orthorhombic Al2SnO5 (aluminum tin oxide) in Cmcm (+1.6% biaxial strain in the (001) plane) was studied in rigid-ion Morse (force field), where its volume equals 11.0 Å³/atom.

L12 Ni3Pt in Pm-3m was studied in revTPSS, where its volume equals 11.7 Å³/atom.

tetragonal LaOCl (+3% biaxial strain in the (001) plane) was studied in DFT-PBEsol, where its volume equals 19.4 Å³/atom. In experiments on unstrained LaOCl (P4/nmm), the volume is 19.46 Å³/atom (diffraction).

Within SevenNet-l3i5 (machine-learned potential), hexagonal Cs2S (cesium sulfide) in P6_3/mmc is found to have a volume of 39.8 Å³/atom. Experimentally, Cs2S (Pnma) has a volume of 39.93 Å³/atom (diffraction).

delafossite CuGaO2 in R-3m was studied in DFT (r2SCAN), where its volume equals 11.0 Å³/atom. Experimentally, CuGaO2 (R-3m) has a volume of 11.32 Å³/atom (diffraction).

Within MACE-MPA-0 (machine-learned potential), GaAlNP in Pmm2 (-0.5% uniaxial strain along [100]) is found to have a volume of 15.3 Å³/atom.

GaAlPSb in Pmm2 was studied in PET-OMAD-S (machine-learned potential), where its volume equals 24.2 Å³/atom.

Within DFT-PBEsol, orthorhombic Co2CuO2S2 in Imma (+0.5% uniaxial strain along [001]) is found to have a volume of 11.5 Å³/atom.

orthorhombic TlLi3Se2 (thallium lithium selenide) in Cmme was studied in PET-OMat-S (machine-learned potential), where its volume equals 32.3 Å³/atom.

SnGe4S3Te2 in R3m was studied in rev-vdW-DF2, where its volume equals 24.1 Å³/atom.

Within DFT-PBEsol, monoclinic ordered Ga1.5Al0.5O3 in Cm (+1% uniaxial strain along [010]) is found to have a volume of 10.4 Å³/atom.

Within DFT-PBE, orthorhombic intermetallic La3Fe4Al7 in Immm is found to have a volume of 18.6 Å³/atom.

Mn3PtNi8 in P4/mmm (+1.2% biaxial strain in the (001) plane) was studied in PET-OMat-S (machine-learned potential), where its volume equals 11.8 Å³/atom.

Within DFT (r2SCAN), Si3C in R3m (-3% uniaxial strain along [0001]) (remark: doubtful: differences from other cells or methods may come from unequal k-meshes, smearings or other settings) is found to have a volume of 14.6 Å³/atom.

cubic CsCdCl3 in Pm-3m (+1% biaxial strain in the (001) plane) was studied in DFT (LDA), where its volume equals 27.0 Å³/atom. In the lab, unstrained CsCdCl3 (Pm-3m) shows a volume of 28.12 Å³/atom (diffraction).

cubic Ca3AsCl3 in Pm-3m was studied in AM05, where its volume equals 26.6 Å³/atom.

Within DFT-PBEsol, rhombohedral AuInO2 (gold indium oxide) in R-3m is found to have a volume of 14.7 Å³/atom.

C15 Cu2Mg (at 5 GPa) was studied in RPBE, where its volume equals 14.3 Å³/atom. Experiment gives Cu2Mg (Fd-3m) at ambient pressure a volume of 14.42 Å³/atom (diffraction).

orthorhombic TiSiO4 in Cmmm (-1% biaxial strain in the (001) plane) was studied in MACE-MPA-0+D3(BJ) (machine-learned potential), where its volume equals 9.0 Å³/atom.

cubic ZnS (+1.5% biaxial strain in the (110) plane) was studied in DFT-PBEsol, where its volume equals 19.6 Å³/atom. As measured, unstrained ZnS (F-43m) has a volume of 20.51 Å³/atom (diffraction).

Zn2SSe in P3m1 (+0.75% uniaxial strain along [11-20]) was studied in DFT-PBE, where its volume equals 22.0 Å³/atom.

epsilon-FeSi in P2_13 was studied in SevenNet-l3i5 (machine-learned potential), where its volume equals 11.0 Å³/atom.

Within PBE+D3(BJ), LiBH8O7 in P-1 is found to have a volume of 7.6 Å³/atom.

Within DFT (LDA), TaSe2 in Pa-3 is found to have a volume of 20.5 Å³/atom. In experiments on TaSe2 (P63/mmc), the volume is 21.75 Å³/atom (diffraction).

hexagonal HgS (mercury sulfide) in P6_3mc (+2% uniaxial strain along [11-20]) was studied in DFT (r2SCAN), where its volume equals 26.3 Å³/atom. In the lab, unstrained HgS (F-43m) shows a volume of 25.05 Å³/atom (diffraction).

Within r²SCAN+rVV10, YOH in Fddd is found to have a volume of 14.0 Å³/atom.

Within DFT-PBEsol, trigonal HfNbWC3 (hafnium niobium tungsten carbide) in P3m1 is found to have a volume of 11.1 Å³/atom.

hcp Rh (at 4.5 GPa) was studied in AM05, where its volume equals 13.2 Å³/atom. In the lab, Rh (Fm-3m) at ambient pressure shows a volume of 13.75 Å³/atom (diffraction).

Within DFT-PBE, trigonal CaCdZnSb2 (calcium cadmium zinc antimonide) in P3m1 (+1% biaxial strain in the (0001) plane) is found to have a volume of 28.3 Å³/atom.

tetragonal ordered In0.5Ga0.5S in I4/mcm (started as P4/ncc) was studied in rev-vdW-DF2, where its volume equals 23.1 Å³/atom.

Within MACE-MPA-0+D3(BJ) (machine-learned potential), hexagonal Si3P4 in P6_3/m (at 2 GPa) is found to have a volume of 20.0 Å³/atom.

tetragonal W4N3 (tungsten nitride) in I4/mmm was studied in DFT (r2SCAN), where its volume equals 11.2 Å³/atom.